orthorhombic Mg3V2O8 in #64, uniaxial [001] strain of +1.2% | PBEsol | static dielectric constant κ: 9.5 [expt.: unstrained Mg3V2O8 (Cmce): static permittivity = 9.4 (ceramic, microwave frequency)]
InAl3PAs3 in Pmm2, at 2 GPa | r2SCAN | static dielectric constant κ: 10.8
M'-LuTaO4 in P2/c, +1.2% biaxial strain in the (100) plane | r2SCAN | static dielectric constant κ: 20.6 [expt.: unstrained LuTaO4 (M'-type fergusonite, P2/a, P2/c): static permittivity = 16.2 (ceramic, 300 K, infrared reflectivity fit)]
cubic YAlF6 in #225 | BLYP | static dielectric constant κ: 5.5
rhombohedral CaZn2SO6 in #148 | r2SCAN+D3(BJ) | static dielectric constant κ: 11.4
cristobalite-type GeO2 in #92, uniaxial [100] strain of +1.5% | r2SCAN | static dielectric constant κ: 5.3 [expt.: unstrained GeO2 (phase not stated): static permittivity = 7.44 (in the basal plane, 298 K, infrared)]
cubic CaSiO3 perovskite, +4.5% (110) biaxial strain, out-of-plane dimension fixed | PBEsol (remark: doubtful: two programs disagree under PBEsol) | static dielectric constant κ: 56.4 [expt.: unstrained CaSiO3 (wollastonite, P-1): static permittivity = 6.17 (293 K)]
rhombohedral Pb2O3 in #148 | r2SCAN (remark: doubtful: it relaxed to a cell whose proportions differ from the given one's by over 8%) | static dielectric constant κ: 12.7 [expt.: Pb2O3 (P21/c): static permittivity = 15 (powder, 300 K, dielectric measurement)]
orthorhombic KNbO3, strained +3.38% in shear between [001] and [100] | PBEsol | static dielectric constant κ: 53.3 [expt.: unstrained KNbO3 (Amm2): static permittivity = 1000 (component associated with r42)]
tetragonal AgCd2GaSe4 in #82 | r2SCAN (remark: doubtful) | static dielectric constant κ: 10.6
tetragonal LaPbO2Br in #107, (001) biaxial strain, ε = -1% | r2SCAN | static dielectric constant κ: 15.8
rhombohedral Ga7P4As3 in #160, constrained to the Al7P4As3 lattice | r2SCAN | static dielectric constant κ: 12.4
orthorhombic YScIn2N4 in #25 | PBEsol | static dielectric constant κ: 54.8
MgCd3S2Se2 in Fmm2 | PBEsol (remark: doubtful) | static dielectric constant κ: 9.4
orthorhombic AlB2PAs2 in #44 | PBEsol (remark: doubtful) | static dielectric constant κ: 11.3
Ag2UO4 in I4/mmm | r2SCAN+D3(BJ) | static dielectric constant κ: 26.7
orthorhombic K3AgCl4 in #65 | r2SCAN+D4 | static dielectric constant κ: 7.8
orthorhombic Li2SiS3 in #36 | r2SCAN | static dielectric constant κ: 6.7
chalcopyrite CuAlSe2 in I-42d, +1% biaxial strain in the (100) plane | PBEsol (remark: doubtful) | static dielectric constant κ: 10.3 [expt.: unstrained CuAlSe2 (I-42d): static permittivity = 8.28 (in the basal plane, polarised infrared reflectivity)]
trigonal LaZrTaO6 in #163 | PBEsol | static dielectric constant κ: 26.8
tetragonal CsRb2ReO4 in #82 | PBEsol | static dielectric constant κ: 9.2
tetragonal Cs2TeCl4I2 in #139, at 3 gigapascals | PBEsol | static dielectric constant κ: 9.5
Na2PbSnCl6 in R3 | PBEsol | static dielectric constant κ: 19.3
tetragonal Li2Ca2AsP in #115 | PBEsol | static dielectric constant κ: 10.5
tetragonal CsK3H4 in #139 | PBEsol | static dielectric constant κ: 12.1
CaSnAs2 in I-42d | PBEsol (remark: doubtful) | static dielectric constant κ: 20.6
monoclinic Mg2Al3GaO8 in #8 | PBEsol | static dielectric constant κ: 16.7
rhombohedral Cd3S2Se in #160 | r2SCAN (remark: doubtful) | static dielectric constant κ: 9.3
trigonal MgSnF6 in #149 | PBEsol | static dielectric constant κ: 5.4
monoclinic Nb2O5 in #12 | r2SCAN | static dielectric constant κ: 39.3 [expt.: Nb2O5 (amorphous): static permittivity = 40]
monoclinic CsRbTlInO4 in #10 | r2SCAN+D4 | static dielectric constant κ: 13.3
tetragonal Rb2NaInF6 in #87, +3.6% (110) biaxial strain, out-of-plane dimension fixed | r2SCAN (remark: doubtful) | static dielectric constant κ: 10.2